Computed values

Sr7V4Te12O41 (P-1), Cr on Te's site
functional: r2SCAN, against HSE06's band edges
donor ionization energy ΔE_D from the conduction band edge: 2.41 eV
acceptor ionization energy: 2.27 eV
deepest defect level measured from the nearest band edge: 1.72 eV

lanthanum tantalum oxynitride (Fmmm, orthorhombic)
functional: DFT-HSE06
calculated bandgap: 1.64 eV
expt.: LaTaON2 (monoclinic perovskite, C2/m): band gap 1.95 eV (powder, UV-vis diffuse reflectance)

Li₄Mo₃O₈ (C2, monoclinic)
functional: r2SCAN+U+rVV10
largest atom-resolved magnetic moment: 1.04 Bohr magnetons
J_s: 0.00 T

NSF3 (Pnma)
functional: HSE06+D3
calculated bandgap: 6.37 eV

(101̄1)-oriented Cl₉Cs₃Hg₂Mn surface (R3̄m, rhombohedral)
functional: HSE06, as a correction to r2SCAN+rVV10
remark: edges about 0.5 eV deeper on a face of like energy
HSE06 ionisation potential (IP): 6.34 eV
EA (HSE06, most stable surface): 4.14 eV

Au₃FeIn₂₀Se₃₂ (C2, monoclinic)
functional: r2SCAN+rVV10
mass per unit volume: 5.78 g cm⁻³
energy relative to competing phases: 27 meV atom⁻¹
E_coh: 3.37 eV per atom
density of states at the Fermi level: 0.08 per eV per atom

AuN₄Ti₅ (R3̄m, rhombohedral)
functional: DFT-r2SCAN
formation energy from the elements: -1.65 eV per atom

tungsten hemicarbide (Pbcn, orthorhombic), germanium dissolved at low concentration
functional: DFT-r2SCAN
Ge solution enthalpy: 3.35 eV
Ge solution enthalpy at saturation: 3.35 eV
ΔV per Ge atom: 0.7 Å3

(201)-oriented CuNb₆Pt surface (Pm3̄, cubic)
functional: DFT-r2SCAN
γ_surf: 2.56 J/m^2

VPd (P4/mmm)
functional: DFT-PBEsol
formation energy from the elements: -0.22 eV per atom

iron pernitride (Pnnm, orthorhombic)
functional: DFT-r2SCAN
elongation ratio of the Wulff shape: 1.34
particle flatness (Wulff model): 1.17
dominant facet family's share of the equilibrium crystal shape (ECS) area: 60 %
weighted surface energy γ̄ (Wulff shape): 0.91 J/m^2
formation energy at a particle size of 5 nm: 0.233 eV per atom
equilibrium crystal shape (ECS) sphericity Ψ: 0.79

HfN₃Zr₂ (P3̄m1, trigonal), chromium dissolved at low concentration
functional: DFT-PBEsol
ΔH_sol(Cr on Hf site): 0.47 eV
heat of solution of chromium on the hafnium sublattice at the solubility limit: 0.89 eV
volume change per Cr atom substituting for Hf: -4.7 Å3

LiSrGaN2 (P21/c)
functional: DFT-r2SCAN
bulk modulus B: 94 GPa

Au₅V (Cmmm, orthorhombic)
functional: DFT-r2SCAN
volume: 17.2 Å^3/atom

anatase TiO2 (I41/amd), (101) surface
functional: r2SCAN+U+rVV10
γ_surf: 0.89 J/m^2
expt.: TiO2 (anatase, I41/amd): mean surface energy 0.74 J/m² (anhydrous surface)

La₂PS (R3̄m, rhombohedral)
functional: r2SCAN+rVV10
magnetic moment: 0.00 μB per atom